DFT results

r2SCAN+U gives NiTe2O5 (Pnma) a largest atomic magnetic moment of 1.70 μB, a magnetization of 0.00 T and an energy of the lowest non-ferromagnetic order relative to the ferromagnetic state of -4 meV per magnetic atom.

DFT-r2SCAN predicts that Hg2 In4 Mn1 Sn2 (P2/m) has a largest atomic magnetic moment of 3.77 μB, a magnetization of 0.00 T, an absolute spin polarisation at the Fermi level of 0.00 % and an energy of the lowest non-ferromagnetic order relative to the ferromagnetic state of -16 meV per magnetic atom.

DFT-r2SCAN predicts that Co2 Lu2 Mo1 (Immm) has a largest atomic magnetic moment of 0.96 μB, a magnetization of 0.00 T, an absolute spin polarisation at the Fermi level of 0.00 % and an energy of the lowest non-ferromagnetic order relative to the ferromagnetic state of -25 meV per magnetic atom.

DFT-r2SCAN predicts that O3 Sr1 Tc1 (P6_3/mmc) (remark: the magnetic order is undecided) has a largest atomic magnetic moment of 1.25 μB and a magnetization of 0.00 T. Experimentally, O3 Sr1 Tc1 (orthorhombic perovskite, Pnma) has an ordered moment of 2.13 μB (for Tc, 4 K).

r2SCAN+U predicts that MgVO2 (P4mm) has a largest atomic magnetic moment of 2.19 μB, a magnetization of 0.00 T and an energy of the lowest non-ferromagnetic order relative to the ferromagnetic state of -282 meV per magnetic atom.

r2SCAN+U predicts that Al3 Cr2 O12 Y3 (Ia-3d) (remark: the magnetic order is undecided) has a largest atomic magnetic moment of 2.47 μB, a magnetization of 0.31 T and an energy of the lowest non-ferromagnetic order relative to the ferromagnetic state of 0.0 meV per magnetic atom.

DFT-r2SCAN gives Co1 Fe4 Rh1 (P3m1) a largest atomic magnetic moment of 3.11 μB, a magnetization of 2.26 T, an absolute spin polarisation at the Fermi level of 8 % and an energy of the lowest non-ferromagnetic order relative to the ferromagnetic state of 150 meV per magnetic atom.

r2SCAN+U gives Cr1 F6 Rh1 (R32) a largest atomic magnetic moment of 2.40 μB, a magnetization of 0.00 T and an energy of the lowest non-ferromagnetic order relative to the ferromagnetic state of -4 meV per magnetic atom.

r2SCAN+U predicts that Cu3 Er1 Fe1 O12 Ti3 (R-3) (remark: 4f moments left out) has a largest atomic magnetic moment of 3.99 μB, a magnetization of 0.12 T and an energy of the lowest non-ferromagnetic order relative to the ferromagnetic state of -24 meV per magnetic atom.

DFT-r2SCAN predicts that Au1 Fe4 Pd3 (I4/mmm) has a largest atomic magnetic moment of 3.25 μB, a magnetization of 1.42 T, an absolute spin polarisation at the Fermi level of 61 % and an energy of the lowest non-ferromagnetic order relative to the ferromagnetic state of 84 meV per magnetic atom.

DFT-r2SCAN predicts that Ca1 Er1 Pr2 Zn2 (P4/mmm) (remark: 4f moments left out; the magnetic order is undecided) has a largest atomic magnetic moment of 0.24 μB, a magnetization of 0.00 T, an absolute spin polarisation at the Fermi level of 0.00 % and an energy of the lowest non-ferromagnetic order relative to the ferromagnetic state of -8 meV per magnetic atom.

DFT-r2SCAN gives Ga3 Ge1 Mn4 (I4/mmm) a largest atomic magnetic moment of 3.42 μB, a magnetization of 0.00 T, an absolute spin polarisation at the Fermi level of 0.00 % and an energy of the lowest non-ferromagnetic order relative to the ferromagnetic state of -114 meV per magnetic atom.

r2SCAN+U gives brannerite-type MnV2O6 (C2/m) (remark: the magnetic order is undecided) a largest atomic magnetic moment of 4.10 μB, a magnetization of 0.57 T and an energy of the lowest non-ferromagnetic order relative to the ferromagnetic state of 0.0 meV per magnetic atom.

DFT-r2SCAN predicts that Tb5Fe12As7 (P4/mmm) (remark: 4f moments left out; the magnetic order is undecided) has a largest atomic magnetic moment of 3.09 μB, a magnetization of 0.87 T, an absolute spin polarisation at the Fermi level of 36 % and an energy of the lowest non-ferromagnetic order relative to the ferromagnetic state of 0.0 meV per magnetic atom.

DFT-r2SCAN predicts that Fe1 Ni9 (P4/m) has a largest atomic magnetic moment of 3.11 μB, a magnetization of 1.03 T, an absolute spin polarisation at the Fermi level of 72 % and an energy of the lowest non-ferromagnetic order relative to the ferromagnetic state of 44 meV per magnetic atom. In the lab, Fe0.1Ni0.9 (alloy, Fm-3m) shows an ordered moment of 2.58 μB (polycrystal, for Fe, 298 K, disordered, neutron scattering) and a saturation moment per atom of 0.868 μB (5 K, SQUID magnetometry).

r2SCAN+U gives melilite-type K2CoV2O7 (remark: the magnetic order is undecided) a largest atomic magnetic moment of 2.50 μB, a magnetization of 0.18 T and an energy of the lowest non-ferromagnetic order relative to the ferromagnetic state of 0.0 meV per magnetic atom.

DFT-r2SCAN predicts that Ca2 Co1 Mn1 N2 (P4_2/mnm) has a largest atomic magnetic moment of 2.94 μB, a magnetization of 0.00 T and an absolute spin polarisation at the Fermi level of 0.00 %.

DFT-r2SCAN gives Al1 Cr1 Si1 (I4mm) (remark: the magnetic order is undecided) a largest atomic magnetic moment of 1.28 μB, a magnetization of 0.00 T, an absolute spin polarisation at the Fermi level of 0.00 % and an energy of the lowest non-ferromagnetic order relative to the ferromagnetic state of -3 meV per magnetic atom.

r2SCAN+D4 predicts that Sc2HfC2 (P-3m1) (remark: the magnetic order is undecided) has a largest atomic magnetic moment of 0.04 μB, a magnetization of 0.05 T and an absolute spin polarisation at the Fermi level of 34 %.

DFT-r2SCAN gives Co2 Fe3 Ni1 Si2 (R3m) a largest atomic magnetic moment of 3.05 μB, a magnetization of 1.52 T, an absolute spin polarisation at the Fermi level of 46 % and an energy of the lowest non-ferromagnetic order relative to the ferromagnetic state of 25 meV per magnetic atom.

DFT-r2SCAN gives spinel LiTi2O4 (Fd-3m) (remark: the magnetic order is undecided) a largest atomic magnetic moment of 0.22 μB, a magnetization of 0.10 T, an absolute spin polarisation at the Fermi level of 24 % and an energy of the lowest non-ferromagnetic order relative to the ferromagnetic state of 0.0 meV per magnetic atom.

DFT-r2SCAN gives Bi2 Rh3 S2 (R-3m) (remark: the magnetic order is undecided) a largest atomic magnetic moment of 0.21 μB, a magnetization of 0.00 T, an absolute spin polarisation at the Fermi level of 0.00 % and an energy of the lowest non-ferromagnetic order relative to the ferromagnetic state of -1 meV per magnetic atom.

DFT-r2SCAN predicts that Li4 N1 O7 Ti4 (Pmm2) has a largest atomic magnetic moment of 0.34 μB, a magnetization of 0.05 T, an absolute spin polarisation at the Fermi level of 1 % and an energy of the lowest non-ferromagnetic order relative to the ferromagnetic state of -11.8 meV per magnetic atom.

DFT-r2SCAN gives Fe1 Te1 Th1 (F-43m) a largest atomic magnetic moment of 0.75 μB, a magnetization of 0.00 T and an energy of the lowest non-ferromagnetic order relative to the ferromagnetic state of -3 meV per magnetic atom.